Computed values

compound  symmetry  case  method  remark  result  lab value
bismuth gallium aluminum antimonide BiGaAl$_2$Sb$_4$  P-4m2, #115  -  PBE  doubtful: the cell is unstable against strain in DFT  c$_{11}$ 67.32 GPa; c$_{12}$ 20.27 GPa; c$_{13}$ 33.99 GPa; c$_{33}$ 67.50 GPa; c$_{44}$ -81.95 GPa  -
ordered Ge$_{0.5}$Si$_{0.5}$O$_2$  F-43m, #216  -  PBEsol  -  theoretical minimum direct band gap 3.982 eV  -
Mn3FeP4  Pm  +1.5% biaxial strain in the (010) plane  PBE  -  magnetic moment per atom 0.49 μ_B/atom  -
titanium niobium aluminum carbide TiNb$_3$Al$_2$C$_2$  P-3m1, #164  +2% biaxial strain in the (0001) plane  PBEsol  -  theoretical band-gap energy 0.00 eV  -
platinum nickel germanide PtNiGe  Pm, #6  -0.8% biaxial strain in the (010) plane  PBE  -  volume per atom 14.4 Å3/atom  -
ordered Al$_{0.5}$Ga$_{0.5}$N  P3m1, #156  -  HSE06@PBE  -  theoretical minimum direct band gap 3.884 eV  -
gamma-Si3N4  Fd-3m  at 3 GPa  GFN1-xTB (tight binding)  -  volume per atom 8.9 Å3/atom  Si3N4 (P63/m) at ambient pressure: volume 10.39 Å³/atom (150 K, diffraction)
Ge3Si3N8  Pm  +1.6% biaxial strain in the (001) plane  HSE06@PBE  -  theoretical band-gap energy 4.59 eV  -
ZrCd2  Fd-3m  on the lattice of ZrZn2  PET-OMat-S (machine-learned potential)  -  incompressibility 250 GPa  -
Cd3ZnSeTe3  R3m  -  PBEsol  -  theoretical minimum direct band gap 0.362 eV  -
potassium sodium titanium oxide KNaTiO$_3$  C2/c, #15  -  GLLB-SC  -  theoretical minimum direct band gap 6.163 eV  -
ordered Mo$_{0.5}$W$_{0.5}$S$_2$  -  isolated sheet  PBEsol  -  IP 5.83 eV  -